Simulation summary

- B1 rubidium chloride: HSE06 (remark: of the electrons alone, at long wavelengths) n 1.48, refractive index anisotropy (Δn) 0.000; vs experimental value: refractive index = 1.549 (at 300 nm)
- Nd10OSe14 (I41/acd): r2SCAN+D3 atomic volume 25 Å^3/atom; vs experimental value: volume = 25.10 Å³/atom (293 K, diffraction)
- diaoyudaoite (sodium beta-alumina): HSE06 isotropic shear modulus 75.1 GPa, polycrystalline elastic modulus E 196 GPa, orientation-averaged Poisson's ratio 0.304, C11 346 GPa, C12 136 GPa, C13 70.2 GPa; vs experimental value: Young's modulus = 210 GPa (beta alumina, ceramic, nominal composition), Poisson's ratio = 0.25 (β-Al2O3), C11 = 351 GPa (beta alumina, single crystal, optical interferometry), C12 = 143 GPa (beta alumina, single crystal, inelastic neutron scattering)
- Heusler Ni2MnSn (Fm-3m): BLYP formation enthalpy 0.0 eV atom⁻¹; vs experimental value: formation enthalpy = -119 kJ/mol (give or take 0.03, by high-temperature direct reaction calorimetry)
- zinc blende indium phosphide: r2SCAN0 ε_∞ 8.47; vs experimental value: electronic permittivity = 9.6 (table mostly at 300 K)
- green phase BaYb2CuO5: HSE06 computed band gap 3.2 eV
- monoclinic zinc diarsenide, with r2SCAN cell and atomic positions: LC-ωPBE computed band gap 5.1 eV; vs experimental value: band gap = 0.92 eV
- B20 manganese monosilicide (P213): RPBE atomic volume 12 Å^3/atom; vs experimental value: volume = 11.82 Å³/atom (diffraction)